First-principles data

As measured, BiBO3 (P21/c) has a volume of 13.07 Å³/atom (diffraction). r²SCAN predicts that bismuth orthoborate in No. 33 has an atomic volume of 12 Å³ per atom.

In experiments on Tc (P63/mmc), the volume is 14.30 Å³/atom (diffraction). r²SCAN predicts that Tc in Im-3m has an atomic volume of 14 Å³ per atom.

Measurements on NaHF2 (R-3m) find a volume of 11.98 Å³/atom (diffraction). PBE predicts that NaHF2 in I4/m (no spin) has an atomic volume of 18 Å³ per atom.

PBE predicts that Mg5 Pt5 Sc2 Sn3 in No. 5 has an atomic volume of 22 Å³ per atom.

HSEsol gives Ca2 In1 S4 Y1 in No. 65 an atomic volume of 24 Å³ per atom.

r2SCAN+U predicts that Ca2NiTcO6 in P21/c has an atomic volume of 11 Å³ per atom.

r2SCAN+rVV10 gives Hf3 Te2 Ti1 in No. 12 an atomic volume of 23 Å³ per atom.

r2SCAN+rVV10 predicts that Cl4 K1 Mo1 in No. 2 has an atomic volume of 24 Å³ per atom.